{"formula": "rhombohedral LiAlGeO4", "sg": "R3", "xc": "DFT (r2SCAN)", "volume per atom [Å3/atom]": 12.0, "experimental value": "LiAlGeO4 (R-3): volume 11.98 Å³/atom (diffraction)"}
{"formula": "cubic ScNbCo2", "sg": "Fm-3m", "xc": "DFT (r2SCAN)", "volume per atom [Å3/atom]": 14.9}
{"formula": "rhombohedral LiYSe2", "sg": "R-3m", "xc": "HSEsol", "volume per atom [Å3/atom]": 22.3}
{"formula": "orthorhombic PbVO3Cl", "sg": "Pnma", "xc": "r²SCAN+rVV10", "volume per atom [Å3/atom]": 15.6}
{"formula": "orthorhombic CsFeTiO4", "sg": "Pna21", "xc": "r²SCAN+U", "volume per atom [Å3/atom]": 19.2}
{"formula": "GaZrS2", "sg": "P63/mmc", "xc": "DFT (r2SCAN)", "volume per atom [Å3/atom]": 20.4}
{"formula": "BaPdTiS3", "sg": "Cmcm", "xc": "DFT (r2SCAN)", "volume per atom [Å3/atom]": 20.7}
{"formula": "tetragonal Rb2NpO4", "sg": "I4/mmm", "xc": "DFT (PBE)", "volume per atom [Å3/atom]": 19.2}
{"formula": "rhombohedral Cs2SF6", "sg": "R3m", "case": "non-spin-polarized", "xc": "DFT (r2SCAN)", "volume per atom [Å3/atom]": 20.4}
{"formula": "triclinic In2ThF6", "sg": "P1", "xc": "hybrid DFT (HSE06)", "volume per atom [Å3/atom]": 19.7}
{"formula": "ZnCN2", "sg": "I-42d", "xc": "DFT (r2SCAN)", "volume per atom [Å3/atom]": 13.1, "experimental value": "volume 13.16 Å³/atom (293 K, diffraction)"}
{"formula": "tetragonal CaPt2Cd", "sg": "I4/mmm", "xc": "DFT (r2SCAN)", "volume per atom [Å3/atom]": 18.5}
{"formula": "modified spinel Mg2SiO4", "xc": "DFT (r2SCAN)", "volume per atom [Å3/atom]": 9.6, "experimental value": "volume 9.61 Å³/atom (diffraction)"}
{"formula": "CrSi", "sg": "P213", "xc": "DFT (r2SCAN)", "volume per atom [Å3/atom]": 12.3, "experimental value": "volume 12.33 Å³/atom (diffraction)"}
{"formula": "Ni2CoGa", "sg": "P4/mmm", "xc": "DFT (r2SCAN)", "volume per atom [Å3/atom]": 11.3}
{"formula": "cubic CsNiCl3", "sg": "Pm-3m", "xc": "r²SCAN+U", "volume per atom [Å3/atom]": 24.3, "experimental value": "CsNiCl3 (P63/mmc): volume 25.93 Å³/atom (100 K, diffraction)"}